First-principles data

When CaBi2ZrO6 (space group R3) (at 6 GPa) is calculated with LDA, the mean electronic dielectric constant ε∞ is 5.832, the direction-averaged n(0) is 2.415 and the birefringence (ne − no) is -0.092.

When K2AlTlTe4 (space group I-42m) is calculated with PBEsol (remark: doubtful), the mean electronic dielectric constant ε∞ is 8.953 and the direction-averaged n(0) is 2.992.

When Sr3W2O9 (space group R-3m) is calculated with r2SCAN+D3(BJ), the mean electronic dielectric constant ε∞ is 4.415, the direction-averaged n(0) is 2.101 and the birefringence (ne − no) is -0.114.

When Li2BeGeSe4 (space group I-4) (with the lattice vectors of Li2BeSiSe4) is calculated with r2SCAN+D3(BJ), the mean electronic dielectric constant ε∞ is 5.526, the direction-averaged n(0) is 2.351 and the birefringence (ne − no) is 0.080.

We ran PBEsol on In2Ga5P7 (space group I-4m2) (remark: doubtful) and found that its mean electronic dielectric constant ε∞ is 10.96, its average κL at 300 K is 36.66 W/(m K), its in-plane (⊥ c) lattice thermal conductivity at 300 K is 44.19 W/(m K), its average κL at 300 K (isotopically pure) is 38.26 W/(m K) and its direction-averaged n(0) is 3.310.

We ran PBEsol on CsRbCdZrO4 (space group I-4) and found that its mean electronic dielectric constant ε∞ is 3.411, its direction-averaged n(0) is 1.847 and its birefringence (ne − no) is -0.028.

When CsAcSeS (space group P2/m) is calculated with PBEsol, the mean electronic dielectric constant ε∞ is 4.859 and the direction-averaged n(0) is 2.204.

When SrCdC2N4 (space group Cmcm) is calculated with r2SCAN, the mean electronic dielectric constant ε∞ is 3.308 and the direction-averaged n(0) is 1.819.

When CdAl4O7 (space group C2/c) is calculated with r2SCAN, the mean electronic dielectric constant ε∞ is 2.863 and the direction-averaged n(0) is 1.692.

We ran PBEsol on pseudocubic CdIn2Se4 (remark: doubtful) and found that its mean electronic dielectric constant ε∞ is 8.023 and its direction-averaged n(0) is 2.833.

When Cs2RbKS2 (space group P-4m2) is calculated with PBEsol, the mean electronic dielectric constant ε∞ is 3.441, the direction-averaged n(0) is 1.855 and the birefringence (ne − no) is 0.000.

We ran r2SCAN on BaTiP2S8 (space group P-3) (+4.5% biaxial strain in the (0001) plane) (remark: doubtful) and found that its mean electronic dielectric constant ε∞ is 8.629 and its direction-averaged n(0) is 2.938.

When RbK2OCl (space group P4/mbm) is calculated with PBEsol (remark: doubtful), the mean electronic dielectric constant ε∞ is 2.900 and the direction-averaged n(0) is 1.703.

We ran r2SCAN on MgTiSe3 (space group R-3) (on the lattice of MgSiSe3) (remark: doubtful) and found that its mean electronic dielectric constant ε∞ is 14.06 and its direction-averaged n(0) is 3.750.

When ZrSiC2 (space group P3m1) is calculated with SOGGA11 (remark: doubtful), the mean electronic dielectric constant ε∞ is 13.99 and the direction-averaged n(0) is 3.741.

When HgAlSI (space group P3m1) is calculated with PBEsol (remark: doubtful: differences from other cells or methods may come from unequal k-meshes, smearings or other settings), the mean electronic dielectric constant ε∞ is 6.072.

We ran PBEsol on β-SbO2 (space group C2/c) and found that its mean electronic dielectric constant ε∞ is 5.466 and its direction-averaged n(0) is 2.338. When SbO2 (cervantite, Pna21) is measured, the refractive index is 2 (at 589 nm).

We ran PBEsol on Cd3Zn3S5Se (space group P3m1) (remark: doubtful) and found that its mean electronic dielectric constant ε∞ is 6.483 and its direction-averaged n(0) is 2.546.

When Sr2HfS4 (space group I4/mmm) is calculated with PBEsol (remark: doubtful), the mean electronic dielectric constant ε∞ is 7.386 and the direction-averaged n(0) is 2.718.

We ran r2SCAN+D4 on Al2GaPO7 (space group Cm) and found that its mean electronic dielectric constant ε∞ is 2.910 and its direction-averaged n(0) is 1.706.

When RbKHgSe (space group I-4m2) is calculated with PBEsol, the mean electronic dielectric constant ε∞ is 6.525, the direction-averaged n(0) is 2.554 and the birefringence (ne − no) is -0.001.

We ran r2SCAN on K3AlP2 (space group Ibam) (remark: doubtful) and found that its mean electronic dielectric constant ε∞ is 5.253 and its direction-averaged n(0) is 2.292.

We ran PBEsol on Th3P4-type Hf3N4 (+1.5% strain applied along the [110] axis) (remark: doubtful) and found that its mean electronic dielectric constant ε∞ is 11.63 and its direction-averaged n(0) is 3.411.

We ran PBEsol+D3(BJ) on Cs2RbAlCl6 (space group Fm-3m) and found that its mean electronic dielectric constant ε∞ is 2.692, its direction-averaged n(0) is 1.641 and its birefringence (ne − no) is 0.000.

We ran PBEsol on Cs2Sr2AsBi (space group P4mm) (remark: doubtful) and found that its mean electronic dielectric constant ε∞ is 6.781 and its direction-averaged n(0) is 2.604.

We ran r2SCAN on Sr2OBr2 (space group Ibam) and found that its mean electronic dielectric constant ε∞ is 3.196 and its direction-averaged n(0) is 1.788.

We ran r2SCAN+D3(BJ)-ATM on Zn2SnO4 (space group I-42m) and found that its mean electronic dielectric constant ε∞ is 3.946 and its direction-averaged n(0) is 1.986. As measured, Zn2SnO4 (Fd-3m) has an electronic permittivity of 4.13 (film, optical reflectance) and a refractive index of 2.

When P2Se5 (space group Fdd2) is calculated with PBEsol, the mean electronic dielectric constant ε∞ is 7.616 and the direction-averaged n(0) is 2.760.

We ran PBEsol on MgCdO2 (space group R3m) (at 4 GPa) (remark: doubtful) and found that its mean electronic dielectric constant ε∞ is 4.728 and its direction-averaged n(0) is 2.174.

We ran PBEsol on YSc2In2N5 (space group Cm) (biaxially strained by +3% in the (001) plane) (remark: doubtful) and found that its mean electronic dielectric constant ε∞ is 9.742 and its direction-averaged n(0) is 3.121.

We ran r2SCAN on CsVOBrCl3 (space group P1) (remark: doubtful) and found that its mean electronic dielectric constant ε∞ is 3.268 and its direction-averaged n(0) is 1.808.

We ran r2SCAN+D3(BJ) on Cs3YNb2O8 (space group P-3m1) and found that its mean electronic dielectric constant ε∞ is 3.193, its direction-averaged n(0) is 1.787 and its birefringence (ne − no) is -0.007.